Within GGA-PBE, KSn2AsBr2 in P-6m2 is found to have an average volume per atom of 32 Å^3/atom.
Within DFT-LDA, cubic BaTiO3 in Pm-3m (+3% uniaxial strain along [111]) is found to have a theoretical smallest direct gap of 1.717 eV. In the lab, unstrained BaTiO3 (Pm-3m) shows a band gap of 3.41 eV (thermal gap from high-temperature equilibrium conductivity (above 600 C), conductivity minimum vs PO2).
CaH2GeO4 in #122 was studied in GGA-PBEsol, where its electron effective mass m* equals 0.43 m0.
Within GGA-PBEsol, FeAl in #221 (+2% equibiaxial strain in (110), other strain components zero) (remark: doubtful) is found to have a ⟨σ∥⟩ (tension positive) of 8.338 GPa.
Pb2ZrSnO6 in #225 was studied in rSCAN, where its E_form equals -2.2 eV per atom.
Within MACE-MPA-0+D3(BJ) (machine-learned potential), CuAu-ordered AgInSe2 is found to have an average volume per atom of 28 Å^3/atom. When AgInSe2 (I-42d) is measured, the volume is 27.27 Å³/atom (diffraction).
ZnTiSn in #194 was studied in PET-OMat-S (machine-learned potential), where its E_form equals -0.1 eV per atom.
HfPtS4 in #10 (uniaxial [001] strain of -1.5%) was studied in PBE+D3(BJ), where its electron effective mass m* equals 0.45 m0.